First-principles data

AlRb₂H₅ [P4/mmm, #123] was studied in PET-OMAD-S (machine-learned potential), where its average volume per atom equals 16.8 Å³/atom. AlRu₃NbTi [Amm2, #38] was studied in GGA-PBEsol, where its average volume per atom equals 14.3 Å³/atom. In experiments on MgGeO3 (C2/c), the volume is 10.88 Å³/atom (293 K, diffraction). Within r2SCAN meta-GGA, perovskite MgGeO3 [Pnma] is found to have an average volume per atom of 9.2 Å³/atom. Within OFR2, CaCsRbH₄ [I4mm, #107] is found to have an average volume per atom of 21.5 Å³/atom. WTiSe3Te [P3m1] (-4.5% biaxial strain in the (0001) plane) was studied in HSE06+D3(BJ), where its average volume per atom equals 19.2 Å³/atom. As measured, unstrained Ba2SnO4 (I4/mmm) has a volume of 16.17 Å³/atom (diffraction). Within r2SCAN meta-GGA, Ruddlesden-Popper barium orthostannate [I4/mmm, #139] (+2% uniaxial deformation along [110]) is found to have an average volume per atom of 16.6 Å³/atom. Within PET-OMAD-S (machine-learned potential), GaAgY [P6₃/mmc, #194] is found to have an average volume per atom of 20.4 Å³/atom. Within MACE-MPA-0 (machine-learned potential), CuRuHfSi₂ [I4̄m2, #119] (+2.25% (001) biaxial strain) is found to have an average volume per atom of 15.1 Å³/atom. Within PET-MAD-S 1.6 (machine-learned potential), ZnMgTe₂ [Pmc2₁, #26] is found to have an average volume per atom of 31.1 Å³/atom. PdTe₅ [P2/m, #10] was studied in HSE06 hybrid DFT, where its average volume per atom equals 29.1 Å³/atom. Mo4CuAl3 [P3m1] was studied in GGA-PBEsol, where its average volume per atom equals 14.9 Å³/atom. PtRbO₆I [P312, #149] was studied in WC, where its average volume per atom equals 16.8 Å³/atom. Within GGA-PBEsol, Pd₈NbTi₃ [C2/m, #12] is found to have an average volume per atom of 15.0 Å³/atom. NbTaCN [P6̄m2, #187] was studied in WC, where its average volume per atom equals 11.0 Å³/atom. Within r2SCAN meta-GGA, Al4PN3 [Pm-3m] is found to have an average volume per atom of 10.4 Å³/atom. Within MS0, CdAlInSeTe3 [P1] is found to have an average volume per atom of 32.8 Å³/atom.